Computed values

According to DFT (PBEsol), InScN2 (space group P3m1, no. 156) has an elastic tensor component C33 of 157.7 GPa and an elastic tensor component C44 of 48.30 GPa.
According to DFT (r2SCAN), Ta4C3Si (space group P63/mmc, no. 194) has an elastic tensor component C33 of 421.5 GPa, an elastic tensor component C44 of 234.2 GPa, a Voigt-Reuss-Hill Poisson ratio ν_VRH of 0.271, a longitudinal sound velocity vl (polycrystalline) of 6.056 km/s, a polycrystalline shear wave velocity of 3.396 km/s and an elastic Debye temperature θD of 486.3 K.
At the DFT (PBEsol) level, In2AlSb3 (space group P-3m1, no. 164) shows an elastic tensor component C33 of 67.19 GPa, an elastic tensor component C44 of 33.03 GPa, a Voigt-Reuss-Hill Poisson ratio ν_VRH of 0.402, a longitudinal sound velocity vl (polycrystalline) of 3.382 km/s, a polycrystalline shear wave velocity of 1.368 km/s and an elastic Debye temperature θD of 155.7 K.
According to DFT (PBEsol), Li4NaF5 (space group I4/mmm) has an elastic tensor component C33 of 121.4 GPa and an elastic tensor component C44 of 44.67 GPa.
According to rVV10, AlBNP (space group P-6m2, no. 187) (remark: doubtful: it relaxed to a cell whose proportions differ from the given one's by over 8%) has an elastic tensor component C33 of 26.44 GPa, an elastic tensor component C44 of 5.32 GPa and a Voigt-Reuss-Hill Poisson ratio ν_VRH of 0.255.
According to DFT (LDA), BP (space group R3m, no. 160) has an elastic tensor component C33 of 18.51 GPa and an elastic tensor component C44 of 8.57 GPa.
At the DFT (LDA) level, YGaN2 (space group P3m1, no. 156) shows an elastic tensor component C33 of 187.0 GPa, an elastic tensor component C44 of 31.57 GPa, a Voigt-Reuss-Hill Poisson ratio ν_VRH of 0.370, a longitudinal sound velocity vl (polycrystalline) of 5.922 km/s, a polycrystalline shear wave velocity of 2.686 km/s and an elastic Debye temperature θD of 371.4 K.
At the AM05 level, SnFCl (space group P4/nmm, no. 129) shows an elastic tensor component C33 of 61.71 GPa, an elastic tensor component C44 of 17.98 GPa, a Voigt-Reuss-Hill Poisson ratio ν_VRH of 0.332, a longitudinal sound velocity vl (polycrystalline) of 4.062 km/s, a polycrystalline shear wave velocity of 2.035 km/s and an elastic Debye temperature θD of 252.7 K.
According to PBE+D4, WZ AlAs (on the lattice of GaAs) has an elastic tensor component C33 of 152.6 GPa, an elastic tensor component C44 of 31.29 GPa, a Voigt-Reuss-Hill Poisson ratio ν_VRH of 0.277, a longitudinal sound velocity vl (polycrystalline) of 5.819 km/s, a polycrystalline shear wave velocity of 3.233 km/s and an elastic Debye temperature θD of 378.5 K. Experimentally, unstrained AlAs (F-43m) has a longitudinal speed of sound of 5.7 km/s (approximate, derived from GaAs/AlAs superlattice line frequencies with elastic model, along growth axis, Raman folded acoustic phonons) and a Debye temperature of 416 K (single crystal). Experimentally, unstrained AlAs (zincblende, F-43m) has a Poisson's ratio of 0.3.
At the DFT (PBE) level, Sc3Ga2N5 (space group I4/mmm, no. 139) shows an elastic tensor component C33 of 353.8 GPa and an elastic tensor component C44 of 156.7 GPa.
According to rVV10, HgGe2Br6 (space group P-3m1) has an elastic tensor component C33 of 27.78 GPa, an elastic tensor component C44 of 5.93 GPa and a Voigt-Reuss-Hill Poisson ratio ν_VRH of 0.326.
According to optB88-vdW, CdCl2-type CdBr2 (space group R-3m) has an elastic tensor component C33 of 26.46 GPa, an elastic tensor component C44 of 6.25 GPa and a Voigt-Reuss-Hill Poisson ratio ν_VRH of 0.303.
At the DFT (PBE) level, Cd2SSe (space group P3m1) (on the lattice of Hg2SSe) shows an elastic tensor component C33 of 73.24 GPa, an elastic tensor component C44 of 14.12 GPa, a Voigt-Reuss-Hill Poisson ratio ν_VRH of 0.327, a longitudinal sound velocity vl (polycrystalline) of 3.631 km/s, a polycrystalline shear wave velocity of 1.842 km/s and an elastic Debye temperature θD of 200.2 K.
At the DFT (LDA) level, 3R-WS2 (space group R3m, no. 160) shows an elastic tensor component C33 of 55.99 GPa and an elastic tensor component C44 of 23.83 GPa.
At the DFT (PBEsol) level, MgZnSSe (space group P3m1, no. 156) shows an elastic tensor component C33 of 103.4 GPa, an elastic tensor component C44 of 18.04 GPa, a Voigt-Reuss-Hill Poisson ratio ν_VRH of 0.339, a longitudinal sound velocity vl (polycrystalline) of 4.956 km/s, a polycrystalline shear wave velocity of 2.446 km/s and an elastic Debye temperature θD of 289.6 K.
At the DFT (PBE) level, YAlO3 (space group R32) shows an elastic tensor component C33 of 225.1 GPa, an elastic tensor component C44 of 68.77 GPa, a Voigt-Reuss-Hill Poisson ratio ν_VRH of 0.312, a longitudinal sound velocity vl (polycrystalline) of 7.587 km/s, a polycrystalline shear wave velocity of 3.964 km/s and an elastic Debye temperature θD of 582.5 K. Experimentally, YAlO3 (perovskite structure, Pnma) has a longitudinal speed of sound of 8.12 km/s (polycrystal) and a transverse speed of sound of 4.57 km/s (polycrystal).
According to DFT (LDA), Pb3S2Se (space group P-3m1) has an elastic tensor component C33 of 88.23 GPa, an elastic tensor component C44 of 55.23 GPa, a Voigt-Reuss-Hill Poisson ratio ν_VRH of 0.266, a longitudinal sound velocity vl (polycrystalline) of 3.673 km/s, a polycrystalline shear wave velocity of 2.073 km/s and an elastic Debye temperature θD of 230.8 K.
At the DFT (PBEsol) level, SnSi5N8 (space group R-3m, no. 166) shows an elastic tensor component C33 of 615.2 GPa, an elastic tensor component C44 of 196.7 GPa, a Voigt-Reuss-Hill Poisson ratio ν_VRH of 0.193, a theoretical Vickers hardness (Hv, empirical model) of 31.91 GPa, a longitudinal sound velocity vl (polycrystalline) of 10.71 km/s and a polycrystalline shear wave velocity of 6.609 km/s.
According to DFT (PBEsol), Mg2SnGeO6 (space group R3, no. 146) has an elastic tensor component C33 of 251.3 GPa, an elastic tensor component C44 of 77.19 GPa, a Voigt-Reuss-Hill Poisson ratio ν_VRH of 0.270, a longitudinal sound velocity vl (polycrystalline) of 7.255 km/s, a polycrystalline shear wave velocity of 4.072 km/s and an elastic Debye temperature θD of 615.6 K.
According to DFT (PBEsol), Se (space group P3121) has an elastic tensor component C33 of 103.4 GPa, an elastic tensor component C44 of 38.30 GPa, a Voigt-Reuss-Hill Poisson ratio ν_VRH of 0.224, a longitudinal sound velocity vl (polycrystalline) of 3.183 km/s, a polycrystalline shear wave velocity of 1.897 km/s and an elastic Debye temperature θD of 216.6 K. Experimentally, Se (P3121) has a C33 of 74.1 GPa (hexagonal, single crystal, 300 K), a C44 of 18.3 GPa (single crystal), a Poisson's ratio of 0.27 (from measured elastic constants, ultrasonic), a longitudinal speed of sound of 3350 m/s (293 K) and a Debye temperature of 150 K (hexagonal, determined at low temperature). Experimentally, Se (amorphous) has a transverse speed of sound of 0.96 km/s (290 K).
According to DFT (PBE), Sn2GeSeTe2 (space group P3m1, no. 156) has an elastic tensor component C33 of 32.03 GPa, an elastic tensor component C44 of 19.43 GPa, a Voigt-Reuss-Hill Poisson ratio ν_VRH of 0.245, a longitudinal sound velocity vl (polycrystalline) of 3.076 km/s, a polycrystalline shear wave velocity of 1.787 km/s and an elastic Debye temperature θD of 189.0 K.
According to revPBE+U, NaLaSn2O6 (space group P4/mmm) (at 12 GPa) has an elastic tensor component C33 of 343.3 GPa and an elastic tensor component C44 of 60.57 GPa.
According to DFT (PBEsol), KHfPBr2 (space group P-6m2) has an elastic tensor component C33 of 69.14 GPa, an elastic tensor component C44 of 18.11 GPa, a Voigt-Reuss-Hill Poisson ratio ν_VRH of 0.414 and a hole eff. mass (directional harmonic avg.) of 1.127 m_0.
At the DFT (PBE) level, rhombohedral GeSe shows an elastic tensor component C33 of 35.16 GPa, an elastic tensor component C44 of 27.29 GPa, a Voigt-Reuss-Hill Poisson ratio ν_VRH of 0.222, a longitudinal sound velocity vl (polycrystalline) of 3.612 km/s, a polycrystalline shear wave velocity of 2.159 km/s and an elastic Debye temperature θD of 247.2 K.